{"compound": "tetragonal ZrInAl2", "space_group": "P4/mmm, tetragonal", "method": "PET-OMAD-S (machine-learned potential)", "bulk modulus [GPa]": 96}
{"compound": "tetragonal ScCdAg2", "space_group": "P4mm, tetragonal", "method": "DFT-PBEsol", "bulk modulus [GPa]": 92}
{"compound": "MgS", "space_group": "P63mc", "system": "started as P63mc", "method": "DFT-r2SCAN", "bulk modulus [GPa]": 61, "experiment": "MgS (Fm-3m): bulk modulus 78.9 GPa (powder, high-pressure equation of state)"}
{"compound": "rhombohedral Ga3Al4P6Sb", "space_group": "R3m, rhombohedral", "method": "DFT-PBEsol", "bulk modulus [GPa]": 79}
{"compound": "tetragonal SrAuZnGa2", "space_group": "I-4m2, tetragonal", "method": "PET-OMAD-S (machine-learned potential)", "bulk modulus [GPa]": 64}
{"compound": "hexagonal Au2B", "space_group": "P6_3/mmc, hexagonal", "method": "SevenNet-0 (machine-learned potential)", "remark": "doubtful: it relaxed to a cell whose proportions differ from the given one's by over 8%", "bulk modulus [GPa]": 142}
{"compound": "monoclinic Sn2HfSiO8", "space_group": "C2/m, monoclinic", "method": "DFT-r2SCAN", "bulk modulus [GPa]": 229}
{"compound": "tetragonal W2TaMo3", "space_group": "P4mm, tetragonal", "method": "PET-OMat-S (machine-learned potential)", "bulk modulus [GPa]": 257}
{"compound": "monoclinic AcLuO2Se", "space_group": "C2/m, monoclinic", "method": "MACE-MPA-0+D3(BJ) (machine-learned potential)", "bulk modulus [GPa]": 93}
{"compound": "Sr2GaPO6", "space_group": "Fm-3m", "method": "PET-OMAD-S (machine-learned potential)", "bulk modulus [GPa]": 189}
{"compound": "SrH2CdO2Cl2", "space_group": "P3m1", "method": "MACE-MPA-0 (machine-learned potential)", "bulk modulus [GPa]": 30}
{"compound": "AuCuGa2Te2Se2", "space_group": "C2", "method": "SOGGA", "bulk modulus [GPa]": 63}